First-principles data

vdW-DF2 gives Cu5Ge (C2/m) a volume per atom of 14 Å³/atom.
r2SCAN+rVV10 gives Co3Pd2Ni (Imma) a calculated E_gap of 0.0 eV.
SevenNet-l3i5 (machine-learned potential) gives PtIn2SnO6 (R3) a volume per atom of 13 Å³/atom.
rev-vdW-DF2 gives In2TiCl6 (P-3m1) a formation energy per atom of -1.5 eV per atom.
hybrid DFT (HSE06) gives In5Ga3N8 (C222) a photon energy at which the absorption coefficient reaches 10 μm⁻¹ of 3.657 eV, a power reflection coefficient at 589 nm of 23.87 %, a refractive index at 589 nm of 2.910, an imaginary refractive index (589 nm) of 0.030, a refractive index at 193 nm of 2.913 and an imaginary refractive index (193 nm) of 2.140.
DFT (r2SCAN) gives SnPtS2Te2 (Imm2) (under uniaxial strain of -2% in the [010] direction) a maximum first-shell Sn–neighbour separation r_max of 2.895 Å and a mean strain normal to the load axis of 0.496 %.
DFT (r2SCAN) gives C11b Cr2Al (I4/mmm) (+1% uniaxial strain along [001]) a volume per atom of 12 Å³/atom.
SevenNet-0+D3(BJ) (machine-learned potential) gives TiO2 (I4_1/amd) a total energy with respect to the P63/mmc structure of 1.01 meV per atom.
DFT (r2SCAN) predicts that C7H5N3O6 (P-1) (remark: doubtful) has an effective mass of electrons of 4.42 m0.
DFT (r2SCAN) predicts that RhGa2 (P4/mmm) has a theoretical density of 7.952 g/cm³, an avg. NN distance rNN of 2.545 Å, a lattice parameter along the a axis of 4.249 Å, a cell length c of 2.803 Å and a mean Rh-site bond distance (CN = 10) of 2.597 Å.
DFT (r2SCAN) gives Ba2HfO4 (I4/mmm) a Voigt–Reuss–Hill shear modulus of 62.21 GPa, a Hill-averaged Young's modulus of 159.1 GPa, an elastic stiffness c11 of 242.1 GPa, an elastic stiffness c12 of 59.90 GPa and an elastic stiffness c13 of 68.96 GPa.
TPSS predicts that Na2Mg2AsP (P-4m2) (lattice parameters set to Na2Cd2AsP values) has an effective mass of electrons of 0.11 m0.
mTASK gives Mg3Al2P4 (C2/c) a photon energy at which the absorption coefficient reaches 10 μm⁻¹ of 4.183 eV, a power reflection coefficient at 589 nm of 19.85 %, a refractive index at 589 nm of 2.607, an imaginary refractive index (589 nm) of 0.000, a refractive index at 193 nm of 2.682 and an imaginary refractive index (193 nm) of 2.556.
DFT (r2SCAN) gives CoPdNi (Imm2) a net magnetization of 1.0 μB per atom.
PBEsol+D3(BJ) predicts that UCdO4 (R-3m) has a static dielectric constant of 23.
DFT-PBEsol predicts that Au2InBi2 (P6_3/mmc) has a formation energy per atom of -0.1 eV per atom.
TPSS predicts that CrFe2Al (P4/mmm) has an electronic DOS in a window of about ±0.2 eV centered on the Fermi energy of 1.092 states/eV per atom and an average vF of 1.970 10⁵ m/s.
PBEsol+DMFT gives L12 Ni3In ([001], [110] shear strain component = +3%) a calculated E_gap of 0.0 eV. When unstrained Ni3In (P63/mmc) is measured, the band gap is 0 eV (a metal, no gap).
AM05 gives Cd2HgSSe2 (P-3m1) a volume per atom of 22 Å³/atom.
vdW-DF predicts that Y2OsPt3Si4 (P-4m2) (biaxial ε∥ = +1.2%, (001) plane) has an electronic DOS in a window of about ±0.2 eV centered on the Fermi energy of 0.310 states/eV per atom.
DFT (r2SCAN) predicts that Ca4Ni4Si3Ge (R3) has an electronic DOS in a window of about ±0.4 eV centered on the Fermi energy of 0.342 states/eV per atom.
DFT (r2SCAN) predicts that KMnF3 (I4/mcm) (-1.5% uniaxial strain along [001]) (remark: not the ground state) has a largest single-site spin moment (m_max) of 4.230 μB. As measured, KMnF3 (Pnma) has an ordered moment of 4.8 μB (for Mn, give or take 0.2, at 10 K, by neutron diffraction, on a powder).
hybrid DFT (HSE06) gives Ga4NPAs2 (C2) a calculated E_gap of 0.8 eV.
DFT (r2SCAN) gives Sn5Ge3Si2 (Imm2) an electronic DOS in a window of about ±0.2 eV centered on the Fermi energy of 0.050 states/eV per atom.
hybrid DFT (HSE06) gives Li7TaO6 (R3) (biaxial ε∥ = +0.5%, (10-10) plane) a calculated Eg^dir of 6.351 eV, a hole conductivity effective mass (directional harmonic mean) of 1.151 m0, an E_strained − E_unstrained of 0.191 meV per atom and a mean in-plane normal stress in the tension-positive convention of 1.013 GPa.
r2SCAN+D3(BJ) gives Nb2SSe3 (P3m1) a theoretical density of 5.847 g/cm³, an avg. NN distance rNN of 2.554 Å, a lattice parameter along the a axis of 3.425 Å, a cell length c of 12.71 Å and a mean Nb-site bond distance (CN = 6) of 2.566 Å.
DFT (r2SCAN) predicts that Bi2Si3O9 (P6_3/m) (under uniaxial strain of +1.2% in the [1-100] direction) has a volume per atom of 14 Å³/atom.
DFT-PBEsol predicts that Mn2Mo2Cr3Ru (Pmmm) (under 3 GPa pressure) (remark: doubtful) has a net magnetization of 0.3 μB per atom.
r2SCAN+rVV10 predicts that Co2TiSi2 (I4/mmm) (lattice parameters set to Co2HfSi2 values) has a calculated E_gap of 0.0 eV.
DFT (r2SCAN) predicts that YLuSi2O7 (C2) has a formation energy per atom of -3.5 eV per atom.
hybrid DFT (HSE06) predicts that AlPd2Cu (P4/mmm) has a bulk modulus K of 162 GPa.
optPBE-vdW gives PbO2 (I4_1/amd) (biaxial ε∥ = +3%, (100) plane) a volume per atom of 18 Å³/atom. Experimentally, unstrained PbO2 (P42/mnm) has a volume of 13.88 Å³/atom (diffraction).